First-principles data

RuPSe in P21/c, No. 14, biaxial ε_∥ = +2.25%, (001) plane / HSE06 hybrid DFT / volume 16.6 Å³ per atom
PbNbO3 in Pm-3m, No. 221 / r2SCAN meta-GGA / volume 13.4 Å³ per atom
CdInGaSe2Te2 in C2, No. 5, at a pressure of 2 GPa / DFT-LDA / volume 27.5 Å³ per atom
Mg5ZnSSe2Te3 in Pm, No. 6 / MACE-MPA-0 (machine-learned potential) / volume 29.2 Å³ per atom
EuAg3Ga in I4mm / HSE06 hybrid DFT (remark: doubtful: it relaxed to a cell whose proportions differ from the given one's by over 8%) / volume 22.9 Å³ per atom
SrZrO2S in P4mm, No. 99 / r2SCAN meta-GGA / volume 18.5 Å³ per atom
Sn4HgPbS2Te4 in Cm, No. 8 / r2SCAN meta-GGA / volume 31.6 Å³ per atom
FePdNi4 in F-43m, No. 216 / GGA-PBEsol / volume 11.5 Å³ per atom
Rb5AgO2Te in P4/mmm / GGA-PBEsol / volume 33.2 Å³ per atom
La2Pd2PBiO2 in P4mm, No. 99 / r2SCAN+D3(BJ)-ATM / volume 19.5 Å³ per atom
Hf2CN in Pmmn / r2SCAN+SOC / volume 12.0 Å³ per atom
Sr2AlAsO6 in Fm-3m, No. 225 / r2SCAN+D3(BJ)-ATM / volume 10.7 Å³ per atom
hexagonal-diamond germanium / MS-PBEl / volume 23.2 Å³ per atom; vs observed: Ge (Fd-3m): volume = 22.64 Å³/atom (298 K, diffraction)
ZrOHI in R-3m, No. 166 / DFT-LDA / volume 15.2 Å³ per atom
Cu2CdGeS2Te2 in Fmm2 / r2SCAN meta-GGA / volume 24.0 Å³ per atom
SrGeF in R-3m / PET-MAD-S 1.6 (machine-learned potential) / volume 20.8 Å³ per atom
Cs2HgCl in Cmcm, No. 63 / r2SCAN+SOC / volume 46.9 Å³ per atom
SrCu2O2 in I41/amd, No. 141, -1.6% axial strain in the [110] direction / GGA-PBEsol / volume 14.2 Å³ per atom
ordered In0.5Ga0.5P0.75As0.25 in Cmm2, No. 35 / r2SCAN meta-GGA / volume 23.5 Å³ per atom
Mo2WRu3Ni6 in C2/m, No. 12, biaxial ε_∥ = -1.2%, (001) plane / HSE06 hybrid DFT / volume 12.1 Å³ per atom
manganese(II) telluride in Cmc21, No. 36, +0.8% axial strain in the [100] direction / MACE-MPA-0 (machine-learned potential) / volume 33.4 Å³ per atom; vs observed: unstrained MnTe (P63/mmc): volume = 25.08 Å³/atom (diffraction)
Al2NP in R3m, at 5 GPa / revTPSS / volume 14.4 Å³ per atom
ordered CuIn0.5Ga0.5Se2 in I-42m, No. 121 / r2SCAN meta-GGA / volume 23.1 Å³ per atom
ordered HfS0.5Se1.5 in P-1, No. 2 / r2SCAN+rVV10 / volume 25.2 Å³ per atom
LaLiSTe in R-3m, No. 166, biaxial ε_∥ = -0.75%, (10-10) plane / HSE06 hybrid DFT / volume 27.4 Å³ per atom
In3Ga2Al2P7 in R3m, No. 160 / r2SCAN meta-GGA / volume 22.6 Å³ per atom
In5GaSe3S3 in P3m1 / PET-OMAD-S+D3(BJ) (machine-learned potential) / volume 25.2 Å³ per atom
ordered Ga1.5Al0.5AsN in Cmm2, No. 35 / PET-OMAD-S (machine-learned potential) / volume 16.2 Å³ per atom
HfZr2S2Se4 in P3m1, No. 156, at a pressure of 3 GPa / rVV10 / volume 23.3 Å³ per atom
LiAgPb2I6 in R3, No. 146, at a pressure of 2 GPa / GGA-PBEsol / volume 33.5 Å³ per atom
Sc2RuGa in P4/mmm, No. 123, at a pressure of 1.5 GPa / SCAN / volume 17.3 Å³ per atom
VPd7 in I4/mmm, No. 139, -1% axial strain in the [110] direction / MEAM (force field) / volume 14.6 Å³ per atom